## GeS2 (P-3m1)
HSE06 results
calculated bandgap: 1.3 eV
experiment: GeS2 (phase not stated): band gap = 3.4 eV

## NaBa5(BO3)3Te (I4/mcm)
HSE06 results
calculated bandgap: 2.0 eV

## AgSbSiO5 (C2/c)
HSE06 results
calculated bandgap: 2.8 eV

## LiSr2BiSe (P63/mmc)
DD-r2SCANH with spin-orbit coupling results
calculated bandgap: 1.2 eV

## Mg2Al6B2C5 (R-3c)
HSE06 results
calculated bandgap: 1.4 eV

## Na5TaWS8 (P-4)
HSE06 results
calculated bandgap: 2.5 eV

## Pb2YSbO6 (P21/c)
r2SCAN results
calculated bandgap: 3.2 eV

## CuScHf2N4 (P63/mmc)
HSE06 results
calculated bandgap: 1.9 eV

## K2LiLuH6 (Fm-3m)
HSE06 results
calculated bandgap: 3.9 eV

## Te20O41 (P1)
HSE06 results
calculated bandgap: 4.2 eV

## Mo24Si47 (C2), spin polarisation off
r2SCAN results
calculated bandgap: 0.0 eV

## MgMnW3N5 (P63mc)
r2SCAN results
calculated bandgap: 0.0 eV

## SbB4As3O16 (I-4)
r2SCAN0 results
calculated bandgap: 7.2 eV

## Na2FeAlO4 (Pc)
r2SCAN+U results
calculated bandgap: 3.7 eV

## Al2WO6 (P321)
DD-r2SCANH with spin-orbit coupling results
calculated bandgap: 4.8 eV

## Sr2CuGa2As3 (P-6m2)
HSE06 results
calculated bandgap: 0.3 eV

## CaRuAl2 (Cmcm)
r2SCANh results
calculated bandgap: 0.0 eV

## WB2S4 (P-6m2)
HSE06 results
calculated bandgap: 2.5 eV

## Ni3Al2Se6 (P-3m1)
r2SCAN+rVV10 results
calculated bandgap: 0.6 eV

## CeTh7O16 (R-3m)
DD-r2SCANH with spin-orbit coupling results
calculated bandgap: 4.0 eV

## InTe2Se (P21/m)
HSE06 results
calculated bandgap: 0.0 eV

## Ba3Cu2In2O5Se2 (I4/mmm)
HSE06 results
calculated bandgap: 1.0 eV
experiment: band gap = 1.32 eV (powder, diffuse reflectance)

## TiCoSi (F-43m)
r2SCAN results
calculated bandgap: 0.0 eV

## SrO3 (Aea2)
G0W0 with spin-orbit coupling results
calculated bandgap: 5.8 eV

## RbBO2 (rubidium metaborate) (R-3c)
r2SCAN results
calculated bandgap: 4.6 eV

## Na2TlHf6N9 (P-31m)
PBEsol results
calculated bandgap: 1.3 eV

## ordered W0.5Mo0.5Se2 (P-6m2)
HSE06 results
calculated bandgap: 1.4 eV
experiment: W0.5Mo0.5Se2 (monolayer, P63/mmc): optical gap = 1.65 eV (monolayer, 12 K, photoluminescence)

## LaC6N9 (Cmcm)
HSE06 results
calculated bandgap: 5.0 eV

## HgBe3Te4 (P-43m)
r2SCAN+rVV10 results
calculated bandgap: 1.3 eV

## InBH4 (F-43m)
HSE06 results
calculated bandgap: 3.8 eV

## Sr7W5O22 (P-1)
HSE06 results
calculated bandgap: 4.2 eV

## WSi2O7 (P4212)
r2SCAN results
calculated bandgap: 3.7 eV